With LDA, we obtain for rock-salt CaSe (Fm-3m) (remark: without LO-TO splitting) a highest zone-center phonon of 192 cm-1. When it is measured, the highest zone-centre phonon is 168 cm⁻¹ (single crystal, infrared reflection).
With PBE, we obtain for Co3O4 (Fd-3m) (+1.5% biaxial strain in the (001) plane) (remark: doubtful; without LO-TO splitting) a highest zone-center phonon of 603 cm-1. In experiments on unstrained Co3O4 (normal cubic spinel, Fd-3m), the highest zone-centre phonon is 691 cm⁻¹ (Raman).
With r2SCAN+rVV10, we obtain for 2H-MoTe2 (P6_3/mmc) (uniaxial strain ∥ [1-100]: +2.4%) (remark: without LO-TO splitting) a highest zone-center phonon of 292 cm-1. Measurements on unstrained MoTe2 (P63/mmc) find a highest zone-centre phonon of 290 cm⁻¹ (micro-Raman).
With PBEsol, we obtain for orthorhombic Mg2CdWO6 (Imm2) (remark: without LO-TO splitting) a highest zone-center phonon of 841 cm-1.
With PBEsol, we obtain for orthorhombic LuHf2Zr (Pmm2) (remark: without LO-TO splitting) a highest zone-center phonon of 154 cm-1.
With PET-OMAD-S (machine-learned potential), we obtain for rhombohedral Cd2AsCl (R3m) (remark: without LO-TO splitting) a highest zone-center phonon of 222 cm-1.
Calculations on Mg3Sb2P4 (P-43m) (+3.6% biaxial strain in the (001) plane) with PBE (remark: without LO-TO splitting) yield a highest zone-center phonon of 330 cm-1.
Calculations on Na2AlBC2 (P-6m2) (at 6 GPa) with LDA (remark: doubtful; without LO-TO splitting) yield a highest zone-center phonon of 1040 cm-1.
Calculations on orthorhombic Mn2NiSn (Ama2) with PET-OMat-S (machine-learned potential) (remark: without LO-TO splitting) yield a highest zone-center phonon of 271 cm-1.
Calculations on zincblende ZnS (uniaxial strain ∥ [111]: +2%) with PET-MAD-S 1.6 (machine-learned potential) (remark: without LO-TO splitting) yield a highest zone-center phonon of 274 cm-1. Measurements on unstrained ZnS (F-43m) find a highest zone-centre phonon of 277.5 cm⁻¹ (16 K, Raman scattering).
Calculations on cubic LiCaZn2 (F-43m) with PBEsol (remark: without LO-TO splitting) yield a highest zone-center phonon of 312 cm-1.
With PET-OMAD-S (machine-learned potential), we obtain for rhombohedral PbGe3 (R3m) (remark: without LO-TO splitting) a highest zone-center phonon of 246 cm-1.
Calculations on monoclinic YIn2N3 (C2/c) with PET-OMat-S (machine-learned potential) (remark: without LO-TO splitting) yield a highest zone-center phonon of 553 cm-1.
Calculations on tetragonal Ag2Cu2SeTe (P4mm) with PET-OMAD-S (machine-learned potential) (remark: without LO-TO splitting) yield a highest zone-center phonon of 161 cm-1.
Calculations on a 2D sheet of TiTe2 with PBEsol (remark: without LO-TO splitting) yield a highest zone-center phonon of 278 cm-1.
With PET-OMat-S (machine-learned potential), we obtain for rhombohedral Ti2Ru4PtAl3 (R3m) (remark: without LO-TO splitting) a highest zone-center phonon of 320 cm-1.
With PBEsol, we obtain for cubic MgRh2Al (Fm-3m) (remark: without LO-TO splitting) a highest zone-center phonon of 347 cm-1.
With PBEsol, we obtain for cubic Sn3Si5 (P-43m) (+2.4% [111] uniaxial strain, lateral dimensions fixed) (remark: without LO-TO splitting) a highest zone-center phonon of 414 cm-1.
With PBEsol, we obtain for a sheet of ZnAl2Se4 (on the lattice of ZnAl2S4) (remark: without LO-TO splitting) a highest zone-center phonon of 490 cm-1.
With PBEsol, we obtain for β-Ge3N4 (P63/m) (-3.6% biaxial strain in the (0001) plane) (remark: without LO-TO splitting) a highest zone-center phonon of 952 cm-1. Measurements on unstrained Ge3N4 (Fd-3m) find a highest zone-centre phonon of 854 cm⁻¹ (polycrystal, Raman).
With PBEsol+D3(BJ), we obtain for cubic Li3SbO4 (P-43m) (remark: without LO-TO splitting) a highest zone-center phonon of 729 cm-1.
With MEAM (force field), we obtain for tetragonal MnFe (P4/mmm) (-1.5% (100) biaxial strain) (remark: without LO-TO splitting) a highest zone-center phonon of 215 cm-1.
With MACE-MPA-0 (machine-learned potential), we obtain for trigonal CdHgPCl (P3m1) (remark: without LO-TO splitting) a highest zone-center phonon of 293 cm-1.
Calculations on rhombohedral MgPbSe2 (R3m) with PET-MAD-S 1.6 (machine-learned potential) (remark: without LO-TO splitting) yield a highest zone-center phonon of 276 cm-1.
With PET-MAD-S 1.6 (machine-learned potential), we obtain for orthorhombic SrZnF4 (Cmc2_1) (remark: without LO-TO splitting) a highest zone-center phonon of 487 cm-1.
Calculations on L21 Ni2ZnGe (under 3 GPa) with PBEsol (remark: without LO-TO splitting) yield a highest zone-center phonon of 229 cm-1.
Calculations on Pb2BiNbO6 (Pmm2) with MACE-MPA-0 (machine-learned potential) (remark: without LO-TO splitting) yield a highest zone-center phonon of 814 cm-1.
Calculations on LaLu2AlO6 (P3m1) with MACE-MPA-0 (machine-learned potential) (remark: without LO-TO splitting) yield a highest zone-center phonon of 640 cm-1.
Calculations on C11b NbSi2 with PET-MAD-S 1.6 (machine-learned potential) (remark: without LO-TO splitting) yield a highest zone-center phonon of 338 cm-1.
With r²SCAN, we obtain for cubic SnSi7 (P-43m) (remark: without LO-TO splitting) a highest zone-center phonon of 487 cm-1.
With PBEsol, we obtain for CsCl-type CoFe (under 12 GPa) (remark: without LO-TO splitting) a highest zone-center phonon of 278 cm-1.
With PBEsol, we obtain for HgTiPt2 (Fm-3m) (remark: without LO-TO splitting) a highest zone-center phonon of 162 cm-1.